Computed values

Calculations on LiCs2SbCl6 (Fm-3m, cubic) (lattice parameters set to Cs2LiYCl6 values) with DFT-PBEsol yield a calculated smallest direct gap of 3.268 eV.
Calculations on PdSrO3 (C2/m, monoclinic) ((010) biaxial strain, ε = +1%) with B3PW91 yield a calculated smallest direct gap of 3.598 eV.
Calculations on Al2In3AsSb4 (R3m, rhombohedral) with B1WC yield a calculated smallest direct gap of 0.347 eV.
With r²SCAN+D4, we obtain for SiO2 (Cc) a calculated smallest direct gap of 6.411 eV. Experiment gives SiO2 (P42/mnm) an optical gap of 8.75 eV (single crystal, 290 K, optical absorption threshold).
Calculations on ZnCd3S3Te (R3m, rhombohedral) with HISS yield a calculated smallest direct gap of 2.148 eV.
With HISS+SOC, we obtain for Al4In4SbAs7 (R3m, rhombohedral) a calculated smallest direct gap of 0.360 eV and a hole mass (harmonic mean over directions) of 0.197 m_e.
With HSE12, we obtain for HgNaKTe2 (I-4m2, tetragonal) a calculated smallest direct gap of 1.120 eV.
Calculations on Sc4S3O3 (C2, monoclinic) (lattice parameters set to Ti4S3O3 values) with DFT-PBEsol yield a calculated smallest direct gap of 1.787 eV.
With DFT-HSE06, we obtain for ZrMg2O4 (C2/m, monoclinic) a calculated smallest direct gap of 5.580 eV.
Calculations on HgMgTe2 (P3m1, trigonal) (P = 3 GPa) with DFT-HSE06 yield a calculated smallest direct gap of 1.203 eV.
Calculations on Al3PAsSb (C222_1, orthorhombic) (P = 3 GPa) with DFT-HSE06 yield a calculated smallest direct gap of 1.787 eV.
With r²SCAN+rVV10+SOC, we obtain for Sn5S2Se3 (I4/mmm, tetragonal) a calculated smallest direct gap of 0.161 eV.
Calculations on In2Al3P2Sb3 (R3m) (at 1 GPa) with mBEEF yield a calculated smallest direct gap of 0.289 eV.
Calculations on α-dimagnesium tricarbide (-3.6% biaxial strain parallel to (001), zero out-of-plane strain) with DFT-HSE06 yield a calculated smallest direct gap of 3.891 eV, an energy relative to the unstrained cell of 27.77 meV/atom and a mean in-plane stress, positive in tension of -10.41 GPa.
Calculations on SnAlLiS4 (I-4, tetragonal) with DFT-HSE06 yield a calculated smallest direct gap of 3.720 eV.
With DFT-HSE06, we obtain for ZnGa2GeO6 (R3, rhombohedral) a calculated smallest direct gap of 4.491 eV.